Simulation summary

PBE+D4 predicts that hcp cadmium (at 4 GPa) has an average volume per atom of 20 A^3/atom. Experimentally, Cd (P63/mmc) at ambient pressure has a volume of 21.59 Å³/atom (diffraction).
SevenNet-l3i5 (machine-learned potential) gives WNbC [R3m] a lowest optical phonon frequency at Γ (imaginary shown as negative) of 127.5 1/cm.
DFT-PBEsol predicts that alane [R-3c] (at 20 GPa) has an incompressibility of 118 GPa. As measured, AlH3 (R-3c) at ambient pressure has a bulk modulus of 47.9 GPa (298 K, DAC XRD compression).
DFT-PBEsol predicts that NaMgAs [P4/nmm] has a lowest optical phonon frequency at Γ (imaginary shown as negative) of 88.95 1/cm, an orientation-averaged phonon thermal conductivity at room temperature of 2.344 W m-1 K-1, a phonon thermal conductivity κ_ph in the plane normal to c at room temperature of 2.782 W m-1 K-1, a κ_L along the c axis at room temperature of 1.468 W m-1 K-1 and an isotropic average of the lattice thermal conductivity tensor at room temperature in the absence of isotopic disorder of 2.389 W m-1 K-1.